crystal & space group & experimental value & theory & evGW0 direct band gap [eV] \\
\hline
zinc-blende GeSi & F-43m & - & evGW0 from r2SCAN & 2.77 \\
CdAlAsSe & R3m & - & evGW0 from r2SCAN & 2.36 \\
silicon monoselenide & Cmc2$_1$ & - & evGW0 from r2SCAN & 1.80 \\
Zn3BeTe4 & P-43m & - & evGW0 from r2SCAN & 3.16 \\
Ba$_3$Hf$_2$O$_7$ & I4/mmm & - & evGW0 from r2SCAN & 6.02 \\
chalcopyrite magnesium germanium phosphide & - & MgGeP2 (sphalerite, F-43m): band gap = 2.0 eV & evGW0 from r2SCAN & 2.36 \\
Al$_2$Mg$_2$S$_2$Se$_3$ & P$\bar{3}$m1 & - & evGW0 from r2SCAN & 3.33 \\
wolframite indium tantalate & P2/c & - & evGW0 from r2SCAN & 6.16 \\
wurtzite MgS & P63mc & - & evGW0 from r2SCAN & 5.82 \\
Mg2ScSbO6 & R3 & - & evGW0 from r2SCAN & 6.93 \\
Cd$_2$P$_4$SiSn & I$\bar{4}$ & - & evGW0 from r2SCAN & 2.04 \\
InNaS$_2$ & R$\bar{3}$m & - & evGW0 from r2SCAN & 3.67 \\
CaGa2P2 & P63/mmc & - & evGW0 from r2SCAN & 1.84 \\
PSbSnZn & Cc & - & evGW0 from r2SCAN & 0.87 \\
wurtzite-derived Mg$_2$N$_3$Sb & Cmc2$_1$ & - & evGW0 from r2SCAN & 3.31 \\
Ag$_2$BeS$_4$Si & I$\bar{4}$ & - & evGW0 from r2SCAN & 3.90 \\
cesium magnesium chloride & P6$_3$/mmc & band gap = 8.5 eV & evGW0 from r2SCAN & 8.95 \\
NbSeCl3 & P2/c & - & evGW0 from r2SCAN & 2.53 \\
BaN$_2$Ti & P4/nmm & - & evGW0 from r2SCAN & 2.13 \\
Mg$_2$SeTe & I$\bar{4}$2d & - & evGW0 from r2SCAN & 4.27 \\
Y3GaO6 & Cmc21 & band gap = 5.49 eV (powder, UV-visible absorption) & evGW0 from r2SCAN & 6.43 \\
Cd$_2$S$_3$Zn & Cmc2$_1$ & - & evGW0 from r2SCAN & 2.92 \\
Sr4(CN2)N2 & Pnma & - & evGW0 from r2SCAN & 2.56 \\
Ag$_2$CdGeS$_2$Te$_2$ & C2 & - & evGW0 from r2SCAN & 1.22 \\
Rb$_4$S$_4$Si & P4$_2$/nmc & - & evGW0 from r2SCAN & 5.15 \\
Sn$_2$Te$_5$ & C2/m & - & evGW0 from r2SCAN & 0.89 \\
BeCd$_4$Te$_5$ & I$\bar{4}$ & - & evGW0 from r2SCAN & 2.27 \\
rhombohedral Bi2Te3 & R-3m & smallest direct gap = 0.18 eV & evGW0 from r2SCAN & 0.96 \\
GeHfO$_5$Sr & C2/c & - & evGW0 from r2SCAN & 6.64 \\
AlBiCdTe & Pmn2$_1$ & - & evGW0 from r2SCAN & 0.83 \\
Ag$_2$GaInO$_4$ & P$\bar{3}$m1 & - & evGW0 from r2SCAN & 3.13 \\
barium trisulfide & P$\bar{4}$2$_1$m & BaS3 (P-421m): optical gap = 2.6 eV (give or take 0.1, at room temperature, from a Tauc plot of transmittance, on a polycrystalline film) & evGW0 from r2SCAN & 3.22 \\